Simulation summary

* ordered In0.4Ga0.6Sb (Imm2, No. 44): PBEsol average volume per atom 31 Å³ per atom
* SnGeSTe (R3m, No. 160), -1.2% equibiaxial strain in (0001): rev-vdW-DF2 average volume per atom 27 Å³ per atom
* Pt4SiGe3 (Pm), +1% biaxial strain in the (100) plane: optB88-vdW average volume per atom 17 Å³ per atom
* ordered Ge0.25Si0.75O2 (P3, No. 143), +0.8% [0001] uniaxial strain: MACE-MPA-0 (machine-learned potential) average volume per atom 17 Å³ per atom
* SbSBr (Pnma, No. 62): rev-vdW-DF2 average volume per atom 27 Å³ per atom [experimental value: volume 26.75 Å³/atom (diffraction)]
* rutile-type ZrO2 (P42/mnm, No. 136), -1.2% equibiaxial strain in (100): PET-OMat-S+D3(BJ) (machine-learned potential) average volume per atom 13 Å³ per atom [experimental value: unstrained ZrO2 (P21/c): volume 11.74 Å³/atom (diffraction)]
* TaVS5 (I4mm, No. 107): PBEsol average volume per atom 31 Å³ per atom
* MnFeNi2 (Pmmm, No. 47): PBEsol average volume per atom 11 Å³ per atom